DFT results

Measurements on Sc2O3 (Ia-3) find a volume of 11.80 Å³/atom (diffraction). Sc2O3 (space group C2/m, #12) was studied in PET-OMAD-S (machine-learned potential), where its atomic volume equals 11.9 Å³/atom.
Within RPA@PBEsol, Al2CoCu2 (space group I4/mmm, #139) (remark: doubtful: it includes the strain energy of another functional's geometry) is found to have a formation energy of -0.33 eV per atom.
Within r²SCAN, Co21B6Sn2 (space group Fm-3m, #225) is found to have an atomic volume of 10.0 Å³/atom.
TiSiO4 (space group F-43m, #216) was studied in r²SCAN, where its theoretical band gap E_g equals 4.58 eV.
Ag4CuAl3 (space group P2/m, #10) was studied in EAM (force field), where its atomic volume equals 16.3 Å³/atom.
InAlO3 (space group R3c, #161) was studied in PBEsol, where its Debye characteristic temperature from elastic data equals 619.8 K.
ZnTl3AsSe4 (space group P1, #1) was studied in PET-MAD-S 1.6+D3(BJ) (machine-learned potential), where its atomic volume equals 28.3 Å³/atom.
GaAl3AsSb3 (space group P3m1) was studied in SCAN+rVV10, where its atomic volume equals 27.6 Å³/atom.
Within PBEsol, MgZnSeTe (space group R3m, #160) is found to have a lattice parameter along the a axis of 4.231 angstrom, a c-axis lattice parameter of 21.17 angstrom, a ρ of 4.495 g/cm3 and a ⟨d_NN⟩ of 2.567 angstrom.
Na3Ba3Sb2Bi (space group P-62m) was studied in DD-r2SCANH, where its theoretical band gap E_g equals 1.50 eV.
Rb2HCl (space group P4/mmm, #123) was studied in PET-OMAD-S (machine-learned potential), where its elastic modulus C44 equals 6.04 GPa, its ν (Hill average) equals 0.240, its v_L (polycrystal) equals 3.126 km s⁻¹, its shear sound speed (polycrystalline) equals 1.829 km s⁻¹ and its Debye characteristic temperature from elastic data equals 189.7 K.
LiTiRhSn (space group F-43m, #216) was studied in M06-SX, where its theoretical band gap E_g equals 1.84 eV.
SnPbGe4Si10 (space group Amm2) (-0.75% biaxial strain in the (010) plane) was studied in PBEsol, where its atomic volume equals 22.2 Å³/atom.
Experiment gives unstrained MoN (P63mc) a volume of 10.01 Å³/atom (diffraction). MoN (space group Pnma) (-2.4% uniaxial strain along [001]) was studied in r²SCAN, where its atomic volume equals 10.0 Å³/atom.
Within HSE03, Fe5Ni6Al (space group Immm, #71) is found to have a theoretical band gap E_g of 0.00 eV.
Ga4As3F3 (space group Cm, #8) was studied in r²SCAN, where its formation energy equals -1.32 eV per atom.
Within MACE-MPA-0 (machine-learned potential), Cd5HgS5Te (space group P3m1, #156) is found to have an atomic volume of 28.1 Å³/atom.
Within r²SCAN, PdAu2InBi (space group P3m1, #156) is found to have a formation energy of -0.04 eV per atom.
Within PBEsol, Mg3ZnPb2S4Se2 (space group P1, #1) ((001)-plane biaxial strain: +0.75%) is found to have an atomic volume of 26.1 Å³/atom.
Cd2SnHg3Te6 (space group Cm, #8) (under an applied pressure of 4 GPa) was studied in WC, where its mean density of states in a window of roughly ±0.4 eV centred on E_F equals 0.315 states/eV per atom.
SbB4N5 (space group I-4, #82) was studied in PBE0, where its atomic volume equals 7.6 Å³/atom.
In experiments on CaB6 (Pm-3m), the Debye temperature is 1085 K. Within r2SCAN+D3(BJ), CaB6 (space group Pm-3m, #221) is found to have a v_L (polycrystal) of 10.65 km s⁻¹, a shear sound speed (polycrystalline) of 6.134 km s⁻¹ and a Debye characteristic temperature from elastic data of 941.0 K.
Within r²SCAN, CsCl-type MnPd (+2.4% biaxial strain in (001), no Poisson relaxation) (remark: not the ground state; doubtful) is found to have an elastic strain energy of 9.740 meV per atom.
Within MS-B86bl, Sn3Si4C5 (space group P3m1, #156) (in the Ge3Si4C5 lattice) is found to have a mean density of states in a window of roughly ±0.4 eV centred on E_F of 0.251 states/eV per atom.